DFT results

HSE06 gives NaLuO<sub>2</sub> [Fd-3m, #227] a calculated energy band gap of 5.64 eV.
r2SCAN+rVV10 predicts that RhTe [P63/mmc] has a net spin moment of 0.00 μB per atom.
r2SCAN+rVV10 predicts that Li<sub>3</sub>TcO<sub>5</sub> [P1, #1] has an average volume per atom of 9.9 A^3/atom.
r2SCAN+rVV10 gives MgH<sub>2</sub>F<sub>4</sub>(331) surface [Fdd2, #43] an E<sub>surf</sub> of 0.43 J/m².
r2SCAN+rVV10 predicts that CuBr [P6<sub>3</sub>/mmc, #194] has a ΔH<sub>f</sub> of -0.27 eV/atom. Experiment gives CuBr (zincblende, F-43m) a formation enthalpy of -105 kJ/mol (298 K).
HSE06 gives Li<sub>2</sub>Ce<sub>4</sub>N<sub>4</sub>Se<sub>3</sub> [R3m, #160] a calculated energy band gap of 1.99 eV.
vdW-DF-cx gives PbAcI [P-3m1] a calculated energy band gap of 0.00 eV.
r2SCAN gives Ni<sub>6</sub>InSbH<sub>2</sub> [Fm-3m, #225] (ISPIN = 1) a ΔH<sub>f</sub> of -0.12 eV/atom.
vdW-DF3-opt2 predicts that La2GeI2 [R-3m] has an average volume per atom of 36.7 A^3/atom. Measurements on it find a volume of 37.51 Å³/atom (diffraction).
VASP (PBEsol) predicts that GaSb doped to 10^19.65 cm⁻³ with beryllium and grown at 600 °C with the anion chemical potential a fraction 0.54 of the way from the anion-poor to the anion-rich limit has a log₁₀(p/cm⁻³) of 19.68, an acceptor ionisation energy of 0.0100 eV, a compensating charge density (log10 of the value in cm⁻³) of 14.3, a decimal logarithm of the solubility in atoms per cubic centimetre of 20.32 and a supersaturation in energy terms of -0.314 eV.
Our DFT code (PBEsol) gives ZrO2: monoclinic ZrO2 with 1 H added, in charge state +1, structure a56bd7 a total energy change from the initial state of -0.62 eV.
r2SCAN predicts that NaLuTiO<sub>4</sub> [Pnma, #62] has an average volume per atom of 13.7 A^3/atom.
PBE predicts that LaNi<sub>2</sub>P<sub>2</sub>(001) surface [I4/mmm, #139] (ISPIN = 1) has a WF of 2.08 eV.
r2SCAN predicts that ThAl<sub>2</sub>Si<sub>2</sub> [I4/mmm, #139] has a calculated energy band gap of 0.00 eV.
HSE06+D3 gives Hg4Se3S5O28 [P1] an average volume per atom of 15.3 A^3/atom.
Our DFT code (PBEsol) gives SiO2: α-quartz with 1 Al and 1 H added, and 2 O and 1 Si removed, in charge state +2, structure e2c2cb a total energy change from the initial state of -0.25 eV.
r2SCAN gives TaBeB [P6<sub>3</sub>/mmc, #194] a net spin moment of 0.00 μB per atom.
r2SCAN predicts that RhPtGe [Pnma, #62] has a net spin moment of 0.00 μB per atom.
VASP (PBEsol) gives SnSe, doped with 10^19.9 cm⁻³ Na, grown at 540 °C with anion share 1 a log₁₀(p/cm⁻³) of 20.26 and a compensating charge density (log10 of the value in cm⁻³) of 14.15.
r2SCAN predicts that TbIrSi<sub>3</sub> [I4mm, #107] (remark: 4f moments left out) has a net spin moment of 0.00 μB per atom.
the study of a defect (r2SCAN, against HSE06's band edges, with one trapped carrier's self-interaction removed) gives lead-site thallium in Pb<sub>2</sub>TeO<sub>5</sub> [C2/c, #15] a formation energy of the defect with the Fermi level at mid-gap, under growth conditions that favour it of 0.34 eV, an acceptor PL peak energy of 1.31 eV and a classical capture barrier of 0.50 eV.
HSE06 gives Tl2Ag2SiS4 [Ibam] a calculated energy band gap of 2.30 eV.
r2SCAN gives Tb<sub>3</sub>Ni<sub>4</sub>Cd<sub>2</sub> [Amm2, #38] (remark: 4f moments left out) a net spin moment of 0.00 μB per atom.
VASP (LAK) gives Ga<sub>2</sub>In<sub>2</sub>PAs<sub>3</sub> on Ga<sub>4</sub>AsSb<sub>3</sub> (ε = −1%) with anion-first stacking (remark: positive if it keeps its carrier in the second material) a ΔE<sub>v</sub> of 0.558 eV and a CBM offset of 0.0715 eV.
a hybrid's calculation of manganese's light (HSE06 ΔSCF on r2SCAN+U's structure, scaled to measurement) predicts that Pb<sub>3</sub>ZnSnGe<sub>4</sub>O<sub>14</sub> [P1, #1] has a Mn²⁺ emission energy of 1.67 eV.
PBE gives YNiSn [Pnma, #62] a ρ of 7.17 g/cm3, an E<sub>hull</sub> (compound itself excluded from the hull) of -82 meV per atom, a cohesive energy of 4.73 eV/atom and a density of states at the Fermi level of 0.58 per eV per atom.
Our DFT code (PBEsol) predicts that BN: monolayer hexagonal BN with 1 O added, and 2 B and 1 N removed, structure 1b555c has a total energy change from the initial state of -0.61 eV.
r2SCAN with independent particles and HSE06's gap gives CsAlSiO<sub>4</sub> [P31c, #159] (gap: HSE06, wavelength: 589, thickness: 500) an IPA optical dielectric constant of 2.50.
Our DFT code (LDA, rigid bands) predicts that 2% tensile-strained H–Ge<sub>1</sub>Si<sub>2</sub>–CN with a 2D electron concentration of 2.5×10¹³ cm⁻² has a Stark-induced change in the band gap of 29 meV, an applied gate voltage of 2.38 V and a capacitance-equivalent thickness (CET) of 1.68 nm.
G0W0@r2SCAN gives BPSe<sub>2</sub>S<sub>2</sub> [C2, #5] a lowest direct E<sub>g</sub>^QP (G0W0 from r2SCAN) of 3.25 eV and an energy of the minimum direct gap above E<sub>g</sub> in r²SCAN-based G₀W₀ of 0.15 eV.
r2SCAN+rVV10 gives EuAgBi [P63/mmc] a maximum magnetic moment on an individual atom of 6.92 Bohr magnetons, a magnetization of 0.98 T, a spin polarization ratio at the Fermi energy (absolute value) of 96 % and an energy gain of the FM state over the most stable alternative spin configuration of 9 meV per magnetic atom.
HSE (25% exact exchange in Si, 33% in Ge) gives 900 °C-grown Ge with 10^20.4/cm³ Ga doping an acceptor ionisation energy of 0.00983 eV.